When unstrained InN (P63mc) is measured, the volume is 15.39 Å³/atom (diffraction). We ran PET-OMat-S (machine-learned potential) on indium nitride (InN) (ε_biax = -3% in the (10-10) plane) and found that its mean atomic volume is 16 Å³/atom. When rhombohedral HfN5Nb2Zr2 [R3m] (ε_biax = -0.8% in the (0001) plane) is calculated with MACE-MPA-0 (machine-learned potential), the mean atomic volume is 12 Å³/atom. We ran r2SCAN+D3(BJ) on InGaSe2 [P3m1] (+0.75% biaxial strain in the (0001) plane) and found that its mean atomic volume is 27 Å³/atom. When rhombohedral O8Si3Zr [R3m] (external pressure of 2 GPa) is calculated with WC, the mean atomic volume is 20 Å³/atom. We ran MACE-MPA-0 (machine-learned potential) on cubic AgRu2Ta [Fm-3m] (external pressure of 15 GPa) and found that its mean atomic volume is 15 Å³/atom. When trigonal MoS2Se2W [P3m1] (ε_biax = -0.75% in the (0001) plane) is calculated with GFN1-xTB (tight binding), the mean atomic volume is 18 Å³/atom. Experimentally, BaFe2S3 (Cmcm) has a volume of 21.70 Å³/atom (diffraction). We ran DFT (PBEsol) on orthorhombic BaFe2S3 [Cmcm] and found that its mean atomic volume is 19 Å³/atom. When BaPbSn2O6 [P4/mmm] is calculated with SevenNet-l3i5 (machine-learned potential), the mean atomic volume is 14 Å³/atom. When InAuO [Cmme] (at 12 GPa) is calculated with PBE+D3, the mean atomic volume is 17 Å³/atom. When trigonal AlBP2 [P-3m1] is calculated with PBE+D3(BJ), the mean atomic volume is 14 Å³/atom. When trigonal CHfNTa [P3m1] is calculated with SevenNet-l3i5 (machine-learned potential), the mean atomic volume is 12 Å³/atom. We ran SevenNet-0 (machine-learned potential) on rhombohedral AlInO3 [R3c] (under uniaxial strain of +2% in the [1-100] direction) and found that its mean atomic volume is 11 Å³/atom. As measured, LuSe (Fm-3m) has a volume of 21.67 Å³/atom (diffraction). When rock-salt lutetium monoselenide [Fm-3m] is calculated with DFT (PBE), the mean atomic volume is 22 Å³/atom. We ran r2SCAN meta-GGA on trigonal LuO3Y [P3m1] (ε_biax = -1% in the (0001) plane) and found that its mean atomic volume is 13 Å³/atom. In the lab, LiAlO2 (P41212) shows a volume of 10.43 Å³/atom (345 K, diffraction). When LiAlO2 [P3m1] is calculated with r2SCAN meta-GGA, the mean atomic volume is 10 Å³/atom. In experiments on Hf2Ni (I4/mcm), the volume is 17.95 Å³/atom (diffraction). We ran DFT (PBEsol) on cubic Hf2Ni [Fm-3m] and found that its mean atomic volume is 19 Å³/atom.